| formula | symmetry | case | measured | functional | remark | result |
|---|---|---|---|---|---|---|
| Ba2Pd2Ag | C2/m | - | - | DFT (PBEsol) | - | theoretical energy gap 0.00 eV |
| AcCuF₆ | C2/m | at 2.5 GPa | - | r²SCAN+rVV10 | - | magnetic moment 0.00 μB per atom |
| Mg₂SiSe₄ | Fd3̄m | - | - | DFT (PBEsol) | - | E_form -0.78 eV per atom |
| K₂BaTa₂O₇ | I4/mmm | at 4 GPa | - | DFT (PBEsol) | without LO-TO splitting | top zone-centre optical mode 821 cm⁻¹ |
| Ga₂AlN₃ | I4̄m2 | -1.6% uniaxial strain along [110] | Ga2AlN3 (alloy, P63mc): band gap 4.09 eV (film, photoluminescence peak) | DFT (PBEsol) | - | theoretical lowest direct band-gap energy E_dir 2.376 eV |
| In₄Al₄NAs₇ | R3m | at 2 GPa | - | DFT (PBEsol) | without LO-TO splitting | top zone-centre optical mode 698 cm⁻¹ |
| CaLi₂ | Fd3̄m | - | - | HSE06 hybrid DFT | - | theoretical energy gap 0.00 eV |
| Nb₄Mo₃Pt | Pmmm | - | - | MACE-MPA-0 (machine-learned potential) | - | E_form -0.22 eV per atom |
| In5AlNP5 | Cm | - | - | PET-MAD-S 1.6 (machine-learned potential) | - | Hill-averaged shear modulus G_H 34.77 GPa; Young's modulus E in the Hill approximation 90.20 GPa; polycrystalline Poisson's ratio ν (Hill average) 0.297; empirically predicted hardness H_V 5.250 GPa; longitudinal wave velocity of the polycrystalline aggregate 5.087 km s⁻¹; polycrystalline transverse sound velocity 2.733 km s⁻¹ |
| CaAg₂Te₂ | P3̄m1 | - | - | r2SCAN meta-GGA | - | mean atomic volume 27.6 Å³ per atom |
| CuCo₂Ni₂ | C2/m | - | - | HSEsol | doubtful: the cell isn't fully relaxed | magnetic moment 1.10 μB per atom |
| fcc Cu | - | - | plasma energy 8.8 eV (Drude fit to optical data) | WC | - | density of electronic states g(E) within roughly 0.2 eV on either side of the Fermi level 0.300 states/eV per atom; average Fermi velocity 10.85 10⁵ m/s; ħω_p (directional average) 9.053 eV; bulk resistivity × MFP, directional mean 6.554 10⁻¹⁶ Ω m² |
| MoRuCu | I4mm | - | - | PET-MAD-S 1.6 (machine-learned potential) | - | min. optical phonon freq. at Γ (imag. as negative) 172.1 cm⁻¹ |
| BaCaCuAg | Amm2 | - | - | vdW-DF2 | doubtful: it includes the strain energy of another functional's geometry | E_form -0.32 eV per atom |
| PNSe | P3₂ | - | - | r²SCAN+D4 | - | min. optical phonon freq. at Γ (imag. as negative) 62.05 cm⁻¹; average electronic part of the relative permittivity 6.497; long-wavelength refractive index n_∞ averaged over polarisation directions 2.549; optical anisotropy Δn (n_e − n_o) -0.014 |
| Ba₃OTe₂ | P3̄m1 | - | - | HSE06 hybrid DFT | - | theoretical lowest direct band-gap energy E_dir 2.475 eV |
| CuCrSe2 | R3m | at 10 GPa | CuCrSe2 (R3m) at ambient pressure: volume 18.89 Å³/atom (diffraction) | HSE12 | - | mean atomic volume 17.4 Å³ per atom |
| CrB-type TaB | - | - | volume 11.21 Å³/atom (diffraction) | r2SCAN meta-GGA | - | mean atomic volume 11.3 Å³ per atom |
| Ca3PBr3 | Pm-3m | - | - | PET-OMAD-S (machine-learned potential) | - | mean atomic volume 27.9 Å³ per atom |
| CaMg₃Se₄ | Cm | -1.2% uniaxial strain along [010] | - | vdW-DF3-opt1 | - | theoretical energy gap 2.49 eV |
| ZrTe₂Se | P2₁/m | - | - | HSE06+D3(BJ) | - | mean atomic volume 24.9 Å³ per atom |
| Zr₄AlC₂Sb | P6̄m2 | - | - | DFT (PBEsol) | - | E_form -0.80 eV per atom |
| RhGaS | Pmn21 | +2% uniaxial strain along [010] | - | PBEsol+DMFT | - | largest paramagnetic-state d-shell local moment at long times 0.020 Bohr magnetons; maximum instantaneous local moment of a d shell 1.217 Bohr magnetons |
| NaLiZrF₆ | P312 | - | - | DFT (PBEsol) | - | min. optical phonon freq. at Γ (imag. as negative) 100.1 cm⁻¹; average electronic part of the relative permittivity 2.109; long-wavelength refractive index n_∞ averaged over polarisation directions 1.452; optical anisotropy Δn (n_e − n_o) -0.046 |
| NaAg4Cl5 | I4/mmm | - | - | r2SCAN meta-GGA | - | theoretical lowest direct band-gap energy E_dir 2.964 eV |
| CsZnBiBr₆ | P312 | - | - | DFT-LDA | - | min. optical phonon freq. at Γ (imag. as negative) 18.24 cm⁻¹; average electronic part of the relative permittivity 3.838; long-wavelength refractive index n_∞ averaged over polarisation directions 1.959; optical anisotropy Δn (n_e − n_o) -0.271 |
| HfRh | Pmma | - | - | r²SCAN+SOC | - | density of electronic states g(E) within roughly 0.2 eV on either side of the Fermi level 0.726 states/eV per atom; average Fermi velocity 4.870 10⁵ m/s |
| BeZn₄S₅ | I4̄m2 | - | - | HISS | - | theoretical energy gap 4.32 eV |
| AgB | P3̄m1 | - | - | DFT (PBEsol) | - | ρλ figure of merit for basal-plane transport 6.749 10⁻¹⁶ Ω m²; ρλ along the c-axis 11.28 10⁻¹⁶ Ω m² |
| Na3TaSe3S | Cm | - | - | N12 | - | theoretical lowest direct band-gap energy E_dir 2.593 eV |
| Bi₂TeSe₂ | C2/m | - | - | HSE06+D3(BJ) | doubtful: it includes the strain energy of another functional's geometry | energy of mixing ΔE_mix (reference states: Bi₂Te₃ and Bi₂Se₃, both in space group R3̄m) -3.885 meV per atom |
| Ni2AuZn | Cmmm | - | - | DFT-LDA | doubtful | average Fermi velocity 3.517 10⁵ m/s |